2H-TaS2, [1-100] axis strained uniaxially by -1.5% | r2SCAN+D3(BJ) | lattice constant a 3.287 Å | lattice constant c 12.12 Å | density 7.106 g/cm³ | mean distance to the nearest neighbour 2.452 Å | shortest distance from S to its first shell of neighbours 2.452 Å | longest distance from S to its first shell of neighbours 2.467 Å; vs measured: unstrained TaS2 (P63/mmc): a = 3.316, c = 12.07 Å; unstrained TaS2 (hexagonal, P63/mmc): density = 6.86 g/cm³
ZrSn2S4Se2 (space group P3m1, #156) | r2SCAN+D3(BJ) | lattice constant a 3.710 Å | lattice constant c 18.02 Å | density 4.753 g/cm³ | mean distance to the nearest neighbour 2.600 Å | shortest distance from Se to its first shell of neighbours 2.676 Å | longest distance from Se to its first shell of neighbours 2.690 Å
Pb4Se3Te (space group Cmmm) | DFT-HSE06 | lattice constant a 8.853 Å | lattice constant b 12.52 Å | lattice constant c 4.427 Å | density 8.075 g/cm³ | mean distance to the nearest neighbour 3.098 Å | mean distance from Se to its 6 nearest neighbours 3.109 Å
LaNi3Cu2 (space group P6/mmm, #191), +1.2% (0001) biaxial strain | DFT-r2SCAN | lattice constant a 5.110 Å | lattice constant c 3.895 Å | density 8.336 g/cm³ | mean distance to the nearest neighbour 2.527 Å | shortest distance from Cu to its first shell of neighbours 2.443 Å | longest distance from Cu to its first shell of neighbours 2.443 Å
MgCdSSe (space group R3m), -0.75% biaxial strain in the (0001) plane | DFT-r2SCAN | lattice constant a 4.133 Å | lattice constant c 20.64 Å | density 4.041 g/cm³ | mean distance to the nearest neighbour 2.522 Å | shortest distance from S to its first shell of neighbours 2.488 Å | longest distance from S to its first shell of neighbours 2.545 Å
Cu2HfS3 (space group P21/m, #11) | DFT-PBEsol | lattice constant a 6.064 Å | lattice constant b 3.635 Å | lattice constant c 9.989 Å | density 6.076 g/cm³ | mean distance to the nearest neighbour 2.291 Å | β of the conventional cell 94.17 °
half-Heusler YNiBi | DFT-PBEsol | lattice constant a 6.390 Å | density 9.076 g/cm³ | mean distance to the nearest neighbour 2.767 Å; vs measured: a = 6.412 Å (polycrystal)
NaLiBe2Sb2 (space group P-3m1, #164), [11-20] axis strained uniaxially by +2.4% | DFT-PBEsol | lattice constant a 4.138 Å | lattice constant c 7.839 Å | density 4.107 g/cm³ | mean distance to the nearest neighbour 2.629 Å | shortest distance from Be to its first shell of neighbours 2.478 Å | longest distance from Be to its first shell of neighbours 2.768 Å
SrCaTe2 (space group P4/mmm) | DFT-r2SCAN | lattice constant a 4.640 Å | lattice constant c 6.561 Å | density 4.501 g/cm³ | mean distance to the nearest neighbour 3.281 Å | shortest distance from Ca to another atom 3.281 Å
Ba3Sc2Cu2O5S2 (space group I4/mmm, #139) | DFT-r2SCAN | lattice constant a 4.137 Å | lattice constant c 27.25 Å | density 5.505 g/cm³ | mean distance to the nearest neighbour 2.309 Å | shortest distance from Sc to its first shell of neighbours 1.983 Å | longest distance from Sc to its first shell of neighbours 2.088 Å; vs measured: a = 4.146 Å (powder XRD)
Sn2GeSTe2 (space group P3m1, #156) | DFT-r2SCAN | lattice constant a 4.251 Å | lattice constant c 11.06 Å | density 5.731 g/cm³ | mean distance to the nearest neighbour 2.861 Å | shortest distance from S to its first shell of neighbours 2.748 Å | longest distance from S to its first shell of neighbours 3.119 Å
R-phase BiFeO3 | DFT-HSE06 | lattice constant a 5.577 Å | lattice constant c 13.98 Å | density 8.276 g/cm³ | mean distance to the nearest neighbour 2.002 Å | shortest distance from O to its first shell of neighbours 1.944 Å | longest distance from O to its first shell of neighbours 2.552 Å; vs measured: a = 5.58, c = 13.857 Å (powder X-ray diffraction), density = 8.331 g/cm³ (perovskite, from unit-cell volume)